| formula | symmetry | system | experiment | theory | remark | result |
|---|---|---|---|---|---|---|
| La2ZnZrO6 | R-3, No. 148 | - | - | r2SCAN0 | - | calculated direct band gap 6.848 eV |
| 4H-SiC | - | +2% uniaxial strain along [0001] | SiC (4-layer polytype, P63mc): size of the birefringence = 0.0543 (doped, at 584 nm, interference fringes in a prism); unstrained SiC (4H, P63mc): electronic permittivity = 6.56 (in the basal plane), refractive index = 2.7 | r2SCAN | - | lowest zone-centre optic mode frequency (negative when imaginary) 199.4 cm^-1; average ε∞ 6.681; n_avg (long-wavelength limit, mean over directions) 2.585; linear birefringence (e-ray index minus o-ray index) 0.082 |
| FeNiB2 | I-4m2, No. 119 | +1.2% biaxial strain in the (100) plane | - | PBE | - | cell length c 14.90 Å; mass per unit volume 6.956 g/cm^3; ⟨dNN⟩ 1.969 Å; shortest B nearest-neighbour distance 1.796 Å; longest B bond length in the first coordination shell 1.821 Å; (100) out-of-plane strain -1.220 % |
| Ba2CdTeS6 | I4/m | at 3 GPa | - | PBEsol | - | calculated band-gap energy 0.00 eV |
| MgAl2SnO6 | P-3m1, No. 164 | -2% biaxial strain in the (0001) plane | - | PBE+D3(BJ) | - | (0001) out-of-plane strain 2.604 % |
| Ba2YInSe5 | Cmc2_1, No. 36 | +0.5% biaxial strain in the (001) plane | unstrained Ba2YInSe5 (Cmc21): volume = 29.37 Å³/atom (153 K, diffraction) | PET-MAD-S 1.6 (machine-learned potential) | - | cell volume per atom 30.5 Å³/atom |
| ScInN2 | R-3m, No. 166 | - | - | revPBE | - | lowest zone-centre optic mode frequency (negative when imaginary) 124.7 cm^-1 |
| zincblende AlSb | - | -2% uniaxial strain along [111] | - | PET-MAD-S 1.6 (machine-learned potential) | - | energy difference ΔE with respect to the unstrained lattice 2.782 meV/atom; uniaxial stress (tension positive) -1.604 GPa |
| GeCrTe3 | - | 2D slab, +2.4% biaxial strain in its plane | - | HSE06 | - | E_vac − E_VBM 5.63 eV |
| corundum-type Ti2O3 | R-3c | +1% biaxial strain in the (0001) plane | - | PBEsol | - | (0001) out-of-plane strain -1.035 % |
| LiTaO3 | C2/c, No. 15 | -2% biaxial strain in the (100) plane | unstrained LiTaO3 (R3c): volume = 10.57 Å³/atom (293 K, diffraction) | MACE-MPA-0 (machine-learned potential) | - | cell volume per atom 12.2 Å³/atom |
| TaWS2Se2 | P3m1, No. 156 | - | - | LDA | - | DOS near EF (about ±0.2 eV) 0.434 states/eV per atom |
| SrCo2O3 | Cmmm, No. 65 | -1.6% biaxial strain in the (010) plane | - | PBE | - | cell volume per atom 13.1 Å³/atom |
| BeCd2ZnSe4 | Pm, No. 6 | +1.5% biaxial strain in the (100) plane | - | PBE+D3 | - | electron effective mass 0.11 m_e |
| RuFe2Pd | P4/mmm, No. 123 | +1.5% biaxial strain in the (100) plane | - | PBEsol | not the ground state | DOS near EF (about ±0.2 eV) 1.557 states/eV per atom; near-EF spin polarization -27.15 %; largest local magnetic moment (spin contribution) 2.797 μB; energy difference ΔE with respect to the unstrained lattice 1.162 meV/atom; mean in-plane stress (negative in compression) 1.123 GPa |
| tetragonal PbTiO3 | P4mm, No. 99 | +0.8% biaxial strain in the (001) plane | unstrained PbTiO3 (P4mm): volume = 12.66 Å³/atom (90 K, diffraction) | LDA | - | cell volume per atom 12.0 Å³/atom |
| Zn5S4Se | R3m, No. 160 | +2% uniaxial strain along [0001] | - | PET-OMat-S (machine-learned potential) | - | energy difference ΔE with respect to the unstrained lattice 2.805 meV/atom; uniaxial stress (tension positive) 2.172 GPa |
| cubic GeTe | - | - | - | LDA | doubtful: the gap is so narrow that the bands may be crossed or inverted | calculated direct band gap 0.131 eV |
| NbMoSe3S | P3m1, No. 156 | -3% biaxial strain in the (0001) plane | - | r2SCAN+rVV10 | - | electronic density of states at the Fermi level N(EF) 0.473 states/eV per atom |
| LuLaRu6Si4 | P6/mmm, No. 191 | - | - | PET-OMAD-S (machine-learned potential) | - | cell volume per atom 15.9 Å³/atom |
| InBAsP | Pmn2_1, No. 31 | -2.4% biaxial strain in the (001) plane | - | PBEsol | - | cell volume per atom 18.1 Å³/atom |
| Pd3NiSi8 | Cmmm, No. 65 | - | - | SevenNet-l3i5 (machine-learned potential) | - | G_VRH 7.20 GPa; isotropic Young's modulus in the Voigt–Reuss–Hill (VRH) scheme 21.18 GPa |
| Nb5MoC3N3 | P3m1, No. 156 | -0.75% biaxial strain in the (0001) plane | - | PBE | - | DOS near EF (about ±0.4 eV) 0.425 states/eV per atom; energy difference ΔE with respect to the unstrained lattice 2.586 meV/atom; mean in-plane stress (negative in compression) -4.929 GPa |
| CdCuO2 | R3m, No. 160 | +0.5% uniaxial strain along [0001] | - | PBE | - | DOS near EF (about ±0.2 eV) 0.800 states/eV per atom; mean Fermi velocity ⟨vF⟩ 1.829 10⁵ m/s; near-EF spin polarization -33.13 %; largest local magnetic moment (spin contribution) 0.291 μB; energy difference ΔE with respect to the unstrained lattice 0.133 meV/atom |
| WSTe | Pm | +2% biaxial strain in the (001) plane, other dimensions held | - | rev-vdW-DF2 | - | energy difference ΔE with respect to the unstrained lattice 10.63 meV/atom; mean in-plane stress (negative in compression) 3.844 GPa |
| 2H-WSe2 | P63/mmc | +1% biaxial strain in the (0001) plane, other dimensions held | - | GFN1-xTB (tight binding) | - | energy difference ΔE with respect to the unstrained lattice 2.386 meV/atom; mean in-plane stress (negative in compression) 1.972 GPa |
| NaCa3V4O12 | R-3, No. 148 | - | - | PBE+U | - | net magnetic moment μ 0.15 μB/atom |
| TiNbGe2Si2 | F222, No. 22 | - | - | PET-OMAD-S (machine-learned potential) | without LO-TO splitting | top zone-centre optical mode 368 cm^-1 |
| Ga4TeSe3 | P3m1 | -1.5% uniaxial strain along [1-100] | - | HSE06@PBE | - | calculated direct band gap 1.204 eV |
| dhcp Al | - | +3% biaxial strain in the (0001) plane | - | PBE+D3(BJ) | - | DOS near EF (about ±0.2 eV) 0.413 states/eV per atom; mean Fermi velocity ⟨vF⟩ 12.77 10⁵ m/s; energy difference ΔE with respect to the unstrained lattice 12.94 meV/atom; mean in-plane stress (negative in compression) 3.414 GPa |
| KIn2Ga | F-43m | - | - | rVV10 | - | cell volume per atom 27.7 Å³/atom |
| GaAlN2 | P3m1, No. 156 | - | - | PBE+D3(BJ) | - | calculated direct band gap 2.732 eV |